DFT results

| formula | space group | system | method | computed smallest valence-to-conduction band gap at the same k-point [eV] | measured |
|---|---|---|---|---|---|
| Ba2STe | R3m | - | PBEsol | 1.794 | - |
| SrThI6 | R-3 | - | r2SCAN | 3.494 | - |
| ordered In0.25Al0.75P0.5Sb0.5 | C2 | constrained to the InGa3P2Sb2 lattice | PBEsol | 1.194 | - |
| ordered Ga0.875Al0.125S | P3m1 | - | rVV10 | 1.208 | - |
| SiO2 | R32 | at 10 GPa | HSE06 | 7.411 | SiO2 (P42/mnm) at ambient pressure: optical gap = 8.75 eV (single crystal, 290 K, optical absorption threshold) |
| MgBeSi2As4 | I-4 | - | SCAN0 | 2.596 | - |
| YSeO3F | P21/m | +0.75% uniaxial strain along [100] | LDA | 4.084 | - |
| Mg6S5Te | Cm | - | GW (G0W0@PBE) | 3.254 | - |